Simulation summary

1. Pb3GeO8 (R-3): HISS+SOC calculated band gap 1.55 eV
2. HgZnSSe (Pmm2, orthorhombic): PBEsol+D3(BJ) calculated band gap 0.26 eV
3. InAl₂P₃ (P3m1, trigonal), under 1 GPa pressure: hybrid DFT (HSE06) calculated band gap 1.93 eV
4. rock-salt LaN (Fm3̄m, cubic): DFT (r2SCAN) density 6.823 g/cm3, nearest-neighbor distance averaged over all atoms 2.650 angstrom, unit cell dimension a 5.300 angstrom, minimum pair distance r_min around La sites 2.650 angstrom; vs experiment: density = 6.85 g/cm³ (cubic, theoretical (fully dense) density), a = 5.295 Å (NaCl type)
5. anti-NiAs-type NbN: hybrid DFT (HSE06) cell volume per atom 10.4 Å³ per atom; vs experiment: volume = 10.55 Å³/atom (diffraction)
6. Au₂AlGaS₄ (I4̄, tetragonal): AM05 lowest zone-center optical phonon frequency (negative if imaginary) -29.46 cm⁻¹
7. BiIn₃S₂Te₄ (R3m, rhombohedral): r2SCAN+D3(BJ) density of states within about 0.2 eV of the Fermi energy 0.136 states/eV per atom
8. Cs2KMoBr6 (Fm-3m): HSEsol net magnetization 0.30 μB/atom
9. zinc-blende GaAs (F4̄3m, cubic), sheared by +0.75% between the [110] and [001] axes: PET-OMat-S (machine-learned potential) (remark: without LO-TO splitting) highest Γ-point phonon frequency 253 cm⁻¹; vs experiment: unstrained GaAs (F-43m): highest zone-centre phonon = 269.1 cm⁻¹ (polycrystal, 295 K, micro-Raman)
10. WMo₃Se₄Te₄ (P3m1, trigonal): revPBE0+SOC calculated direct band gap 1.144 eV
11. HfMnAu₄ (C2/m, monoclinic): optPBE-vdW cell volume per atom 18.1 Å³ per atom
12. Cs₂SrF₄ (I4/mmm, tetragonal): PET-MAD-S 1.6 (machine-learned potential) single-crystal elastic constant C44 9.83 GPa, isotropic Poisson ratio (VRH) 0.309, isotropic aggregate V_P 3.552 km/s, polycrystalline shear wave velocity 1.866 km/s, Θ_D (elastic) 215.3 K
13. CeCuGe (P6₃/mmc, hexagonal), (0001) plane strained biaxially by +1.6%, remaining dimensions unchanged: PET-OMat-S (machine-learned potential) strain energy per atom 6.058 meV atom⁻¹, average in-plane normal stress (+ tensile, − compressive) 2.856 GPa
14. YNaSSe (Cmmm, orthorhombic): hybrid DFT (HSE06) lowest zone-center optical phonon frequency (negative if imaginary) 48.88 cm⁻¹
15. Mg₈SeSTe₆ (Pm, monoclinic), uniaxial strain ε = +2% along [010]: DFT (r2SCAN) lowest zone-center optical phonon frequency (negative if imaginary) 45.10 cm⁻¹
16. L12 ZrAl₃, under 12 GPa pressure: EAM (force field) lowest zone-center optical phonon frequency (negative if imaginary) 155.0 cm⁻¹